DFT results

formula	space group	functional	remark	cell volume per atom [A^3/atom]	experimental value
RuCr<sub>8</sub>	I4/mmm, no. 139	r²SCAN	-	11.6	-
Au<sub>2</sub>PtMg<sub>3</sub>	P4/mmm, no. 123	PET-OMAD-S (machine-learned potential)	-	16.6	-
Au<sub>2</sub>Ta<sub>3</sub>	I4/mmm, no. 139	vdW-DF3-opt1	-	17.4	-
Ag<sub>2</sub>LaMg	P6<sub>3</sub>/mmc, no. 194	PET-OMat-S (machine-learned potential)	-	24.4	-
PbAg<sub>6</sub>Mg<sub>5</sub>	C2/m, no. 12	HSE06	-	19.2	-
ScTi3In3	P63/m	r²SCAN	-	19.9	-
Mg2ZnNiO4	Cmmm	PBEsol+U	not the ground state	9.1	-
RhCa<sub>2</sub>	Fm-3m, no. 225	r2SCAN+D3(BJ)-ATM+SOC	-	26.7	-
Al<sub>8</sub>GaScN<sub>10</sub>	Cm, no. 8	HSE06	-	10.9	-
Ag2CuVTe4	P-42m	PET-OMat-S (machine-learned potential)	-	31.2	-
AlTaZrC	Imm2, no. 44	PBEsol	-	15.4	-
MoZrGe	Pnma, no. 62	PET-OMat-S (machine-learned potential)	-	17.6	-
CuIn2Sb2	P21/c	PET-OMAD-S (machine-learned potential)	-	23.4	-
NiLaSi<sub>2</sub>	R-3m, no. 166	PBEsol	-	17.8	-
Ca<sub>4</sub>H<sub>2</sub>F<sub>2</sub>Br<sub>3</sub>Cl	Fmm2, no. 42	HSE06+D3(BJ)	-	18.1	-
CuRh<sub>3</sub>	I4/mmm, no. 139	r²SCAN	-	13.3	-
Zr<sub>4</sub>Hf<sub>4</sub>C<sub>4</sub>N	C2/m, no. 12	r²SCAN	-	15.4	-
Ag<sub>2</sub>TeI<sub>4</sub>	I4/m, no. 87	HSE06	-	39.7	-
Pd<sub>2</sub>As<sub>3</sub>N	P2<sub>1</sub>, no. 4	r²SCAN	-	16.2	-
Nb2VB6	R-3m	SevenNet-l3i5 (machine-learned potential)	-	9.0	-
Mg<sub>2</sub>SiO<sub>4</sub>	P-3m1, no. 164	SevenNet-0+D3(BJ) (machine-learned potential)	-	10.5	Mg2SiO4 (Pnma): volume = 10.34 Å³/atom (diffraction)
In<sub>2</sub>MgSe<sub>2</sub>Te<sub>2</sub>	C2, no. 5	r²SCAN	-	32.6	-
Pd3B	P6322	PET-OMAD-S (machine-learned potential)	-	13.0	Pd3B (Pnma): volume = 12.49 Å³/atom (diffraction)
BaMg2AgSi	Fmm2	MS-PBEl	-	25.5	-